Compound	Space group	Method	Remark	Result	measured
Ta₂TiFe₃Co₃Si₃	Imm2	PET-OMat-S (machine-learned potential)	-	shear modulus (Hill average) 118.8 GPa; Young's modulus (Hill average) 302.3 GPa; highest zone-centre vibration of the computed cell 349.5 cm⁻¹; energy of mixing from TiFeCoSi and TaFeCoSi in the F-43m structure -5.725 meV/atom; Poisson's ratio (Hill average) 0.272; longitudinal speed of sound in a polycrystal 6.353 km/s	-
Hf-Ni-Al compound Hf₄NiAl	I422	rVV10	-	computed band gap 0.00 eV	-
white tin (Sn)	-	DFT-PBEsol	without LO-TO splitting	top optical phonon 132 cm-1	highest zone-centre phonon 125.1 cm⁻¹ (beta-Sn, body-centred tetragonal, 300 K, Raman scattering)
In₃Ga₂AlP₂As₄	P1	DFT-PBEsol	-	volume 24.3 Å³/atom	-
Cu-Pt compound CuPt	P4/nmm	PBEsol+SOC	-	density of states within about 0.2 eV of the Fermi level 0.634 states/eV per atom	-
ordered TiSe₁.₇₅S₀.₂₅	Cm	DFT-r2SCAN	doubtful: it includes the strain energy of another functional's geometry	energy of formation -1.32 eV/atom	-
MgY2Cu	P4/mmm	DFT-r2SCAN	-	volume 24.4 Å³/atom	-
ZrTiSi2	P21/m	DFT-r2SCAN	-	energy of formation -0.86 eV/atom	-